| compound | symmetry | system | functional | remark | result | measured |
|---|---|---|---|---|---|---|
| orthorhombic F2 Hf1 I2 | Cmmm | +1.6% uniaxial strain along [100] | PBE+D3(BJ) | - | longest F–X distance (X = first-shell neighbor) 2.104 Å; ⟨ε⊥⟩ -0.138 % | - |
| cubic Cs1 I6 Pt1 Rb1 | F-43m | -1.6% biaxial strain in the (111) plane | DFT-r2SCAN | - | calculated minimum direct band gap 0.645 eV | - |
| WMoTe4 | - | sheet, +1.6% biaxial strain in its plane | DFT-PBE | - | calculated minimum direct band gap 0.950 eV | - |
| orthorhombic Bi1 La1 Sr1 | Imm2 | - | PET-MAD-S 1.6 (machine-learned potential) | - | Voigt–Reuss–Hill shear modulus 23.03 GPa; Hill-averaged Young's modulus 57.68 GPa; VRH Poisson's ratio 0.252; polycrystalline longitudinal elastic wave velocity vl 3.217 km/s; speed of sound (shear waves, polycrystal) 1.851 km/s; elastic Debye temperature θD 185.6 K | - |
| TaAl12 | Im-3 | - | DFT-PBEsol | - | lowest zone-center optical phonon frequency (negative if imaginary) 123.2 cm⁻¹ | - |
| cubic N1 V1 | Fm-3m | on the lattice of NbN | DFT (LDA) | - | magnetic moment per atom 0.00 μB per atom | - |
| monoclinic Co3 F8 Li4 O1 | Cm | +1% biaxial strain in the (100) plane | DFT-r2SCAN | - | magnetic moment per atom 0.56 μB per atom | - |
| hexagonal N5 Nb4 Ta1 | P-6m2 | - | r2SCAN+rVV10 | - | near-Fermi-level density of states (DOS, window half-width ≈ 0.2 eV) 0.068 states/eV per atom | - |
| trigonal La2 Lu2 O9 Y2 | P3m1 | +1.2% uniaxial strain along [0001] | MACE-MPA-0 (machine-learned potential) | - | mean atomic volume 14.4 Å³ per atom | - |
| hexagonal Ga2 Se1 Te1 | P-6m2 | - | HSE06@PBE | - | calculated energy band gap 0.68 eV | GaTe0.5Se0.5 (alloy, monoclinic, C2/m): band gap = 1.8 eV (nanostructure, photoluminescence) |
| tetragonal As3 Rb1 Zn4 | P4/mmm | - | PET-OMAD-S (machine-learned potential) | - | mean atomic volume 21.7 Å³ per atom | volume = 22.52 Å³/atom (200 K, diffraction) |
| monoclinic F5 Mo2 | C2/c | - | DFT-PBE | not the ground state; doubtful: the run may have ended in a false, metastable or unconverged electronic or spin state | CBM effective mass 1.05 m0 | - |
| tetragonal O9 Pb1 Sr2 Ti3 | P4/mmm | +1% biaxial strain in the (001) plane | DFT-r2SCAN | - | strain perpendicular to the (001) plane -0.656 % | - |
| trigonal Al1 Ga1 In1 N3 | P3m1 | +1.2% uniaxial strain along [0001] | DFT-PBEsol | - | E_strain 1.545 meV per atom; longitudinal stress in uniaxial tension (+) or compression (−) 3.468 GPa | - |
| RuO2 | P42/mnm | at 1.5 GPa | DFT-PBE | - | calculated energy band gap 0.00 eV | RuO2 (rutile, P42/mnm) at ambient pressure: band gap = 0 eV (metallic, no gap) |
| orthorhombic Ge3 Pb3 Sn4 | Imm2 | - | DFT-PBEsol | - | mean atomic volume 33.6 Å³ per atom | - |
| Al2SiO5 | Pnnm | +4.5% uniaxial strain along [001] | DFT-PBEsol | - | longest O–X distance (X = first-shell neighbor) 1.865 Å; ⟨ε⊥⟩ -1.378 % | - |
| trigonal Ba1 Ge2 Mg1 O8 Sr2 | P-3m1 | - | DFT-r2SCAN | - | stiffness matrix element C33 269.4 GPa; stiffness matrix element C44 51.92 GPa; VRH Poisson's ratio 0.247; polycrystalline longitudinal elastic wave velocity vl 5.921 km/s; speed of sound (shear waves, polycrystal) 3.432 km/s; elastic Debye temperature θD 471.6 K | - |
| monoclinic La1 Lu1 O6 Y2 | Pm | - | DFT-PBEsol | without LO-TO splitting | highest Γ-point phonon frequency 576 cm⁻¹ | - |
| trigonal Au1 Pd1 Sn2 | P-3m1 | +2% uniaxial strain along [0001] | DFT-PBEsol | - | ⟨ε⊥⟩ -0.699 % | - |
| hexagonal Nb1 P2 Ta1 | P-6m2 | +2.25% biaxial strain in the (0001) plane | DFT-PBEsol | - | average Fermi velocity 3.565 10⁵ m/s; E_strain 13.79 meV per atom; mean in-plane stress (negative in compression) 6.324 GPa | - |
| monoclinic Cl2 Nb1 S2 | C2/m | - | PBE+D3(BJ) | doubtful | CBM effective mass 2.28 m0 | - |
| CuSnO3 | R-3 | - | DFT-PBEsol | not the ground state | magnetic moment per atom 0.00 μB per atom | - |
| trigonal Bi2 Ni1 | P31m | - | MACE-MPA-0 (machine-learned potential) | - | Voigt–Reuss–Hill shear modulus 13.95 GPa; Hill-averaged Young's modulus 37.82 GPa; stiffness matrix element C11 76.00 GPa; stiffness matrix element C12 33.87 GPa; stiffness matrix element C13 29.84 GPa; stiffness matrix element C33 58.75 GPa | - |